[r2SCAN meta-GGA] Hg1 In1 Sb1 Te1 (space group P3m1, No. 156): formation energy = -0.23 eV/atom
[r2SCAN meta-GGA] CuPt-ordered GaAs₀.₅P₀.₅: formation energy = -0.48 eV/atom
[r2SCAN+U] Br4 Cl2 Fe4 O10 Pb1 Sr6 (space group Pmm2, No. 25): formation energy = -2.30 eV/atom
[r2SCAN meta-GGA] ReIr (space group Pmma): formation energy = -0.32 eV/atom
[r2SCAN meta-GGA] N1 Ta1 W1 (space group P4/nmm, No. 129): formation energy = -0.83 eV/atom
[r2SCAN meta-GGA] F2 Nb1 O2 Rb1 (space group Pc, No. 7): formation energy = -3.10 eV/atom
[r2SCAN+rVV10] AlSnSbTe (space group R3m): formation energy = -0.18 eV/atom
[r2SCAN meta-GGA] N4 Sc3 Ti1 (space group Pm3̄m, No. 221): formation energy = -2.11 eV/atom
[HSEsol] B1 K3 O13 V4 (space group P3, No. 143): formation energy = -2.43 eV/atom
[r2SCAN meta-GGA] TiPt5Hg2 (space group P4/mmm): formation energy = -0.47 eV/atom
[r2SCAN meta-GGA] Ca2 H3 In1 O4 (space group P3m1, No. 156): formation energy = -1.91 eV/atom
[DFT-LDA] Al2 B3 (space group R3̄m, No. 166): formation energy = -0.04 eV/atom
[r2SCAN meta-GGA] Zr₂O₃ (dizirconium trioxide) (space group P4₂/nmc, No. 137): formation energy = -3.39 eV/atom
[r2SCAN meta-GGA] O7 Pd3 Zn1 (space group Pnma, No. 62): formation energy = -0.65 eV/atom
[r2SCAN meta-GGA] Cr1 Ni1 O2 (space group P2₁/m, No. 11): formation energy = -1.71 eV/atom
[r2SCAN+U] Na3CaFe2(PO4)3 (space group C2/m): formation energy = -2.51 eV/atom
[r2SCAN+rVV10] ScSb (scandium monoantimonide) (space group F4̄3m, No. 216): formation energy = -0.59 eV/atom; vs observed: ScSb (Fm-3m): formation enthalpy -224 kJ/mol (298 K, direct synthesis calorimetry)
[r2SCAN+D4] C2 S2 Si3 (space group P4₂/nmc, No. 137): formation energy = -0.42 eV/atom
[optB86b-vdW] K1 Pt2 Se3 (space group R3̄m, No. 166): formation energy = -0.61 eV/atom
[r2SCAN meta-GGA] Na3F2 (space group R-3m): formation energy = -2.29 eV/atom
[r2SCAN meta-GGA] Al3 Ge1 N5 Zn1 (space group P222₁, No. 17): formation energy = -1.09 eV/atom
[r2SCAN meta-GGA] Mg1 O1 Sr1 Te1 (space group P3m1, No. 156): formation energy = -2.10 eV/atom
[r2SCAN meta-GGA] Ta4C3S2 (space group R3m): formation energy = -0.88 eV/atom
[r2SCAN+D4] C2 Hf2 Sc1 (space group P3̄m1, No. 164): formation energy = -0.77 eV/atom